We ran WC on ordered Mg0.5Zn0.5PbSe2 in I-4 (remark: doubtful: it includes the strain energy of another functional's geometry) and found that its formation enthalpy is -0.6 eV atom⁻¹. We ran PET-MAD-S 1.6 (machine-learned potential) on Zr3TaAl2C2 in P-3m1 and found that its formation enthalpy is -0.7 eV atom⁻¹. When LuIn2Ga2N5 in Immm is calculated with r2SCAN, the CBM effective mass is 0.13 mₑ. When TiRe3S4Se4 in P3m1 is calculated with optB88-vdW, the N(E) within ~0.4 eV of E_F is 0.750 states/eV per atom. When Cs2ReF6 in P-3m1 (+0.75% biaxial strain in the (0001) plane) is calculated with CHGNet 0.3.0 (machine-learned potential), the V/N is 20 Å³/atom. We ran PBEsol on K3TaSeTe3 in R3m and found that its V/N is 36 Å³/atom. We ran r2SCAN on Mg3IrO6 in R-3 and found that its unit-cell parameter a is 8.577 Å, its unit cell dimension c is 10.14 Å, its crystal density is 5.571 g/cm^3 and its mean NN distance is 1.958 Å. We ran vdW-DF-cx on NaCl3 in R-3m (+1% uniaxial strain along [1-100], other dimensions held) and found that its CBM effective mass is 0.73 mₑ. We ran EAM (force field) on Pd5Au2Cu in I4/mmm (+2.25% strain along the [100] axis, no transverse cell relaxation) and found that its E_strain is 5.276 meV atom⁻¹ and its longitudinal stress in uniaxial tension (+) or compression (−) is 4.823 GPa. We ran r2SCAN on VWO5 in Cm and found that its V/N is 13 Å³/atom. We ran MACE-MPA-0 (machine-learned potential) on Ca3Fe2O6 in R-3c and found that its K_0 is 117 GPa. We ran r2SCAN on Na2GaI3 in C2/c (remark: doubtful) and found that its CBM effective mass is 0.52 mₑ. We ran rev-vdW-DF2 on Co2Pd3Ni3 in Pm and found that its N(E) within ~0.2 eV of E_F is 1.133 states/eV per atom, its spin polarization ratio near the Fermi energy is -74.40 % and its maximum atom-resolved spin moment is 1.890 μ_B. We ran r2SCAN-L on ordered HfZrCSe0.5S0.5 in P3m1 (P3m1 ordered phase, 37% dissimilar pairs) (remark: doubtful: it includes the strain energy of another functional's geometry) and found that its E_rel (reference: P-6m2 ordering, 32% unlike pairs) is 0.493 meV atom⁻¹. We ran mTASK on La2VAlO6 in P4/mmm and found that its calculated energy gap is 0.0 eV. We ran PBEsol on Re5Fe3 in Cmmm (remark: doubtful) and found that its N(E) within ~0.2 eV of E_F is 0.974 states/eV per atom. We ran LDA on MgLa2SiO6 in R-3 and found that its formation enthalpy is -3.6 eV atom⁻¹. When WNi4Al3 in I4/mmm (using the WRu4Al3 cell parameters) is calculated with HSE06, the N(E) within ~0.2 eV of E_F is 0.388 states/eV per atom. We ran HSE06 on La3AsOS2 in C2/m and found that its calculated energy gap is 0.9 eV. When ordered Hg0.375Zn0.625S0.625Se0.375 in P3m1 is calculated with r2SCAN, the calculated energy gap is 0.2 eV. We ran PBEsol on IrGa in P63/mmc and found that its V/N is 16 Å³/atom. In experiments on IrGa (Pm-3m), the volume is 13.55 Å³/atom (diffraction). When SrTiN2O8 in C2/c (-3.6% biaxial strain in the (100) plane) is calculated with r2SCAN (remark: doubtful), the CBM effective mass is 3.52 mₑ. When RuCuO3 in R-3 (using the FeCuO3 cell parameters) is calculated with PBEsol, the mean NN distance is 1.891 Å and the average nearest-neighbor distance at the 6-coordinate Ru site is 1.949 Å. When Ba2CaMgCd2Sb2As2 in Cm is calculated with r2SCAN, the formation enthalpy is -1.0 eV atom⁻¹.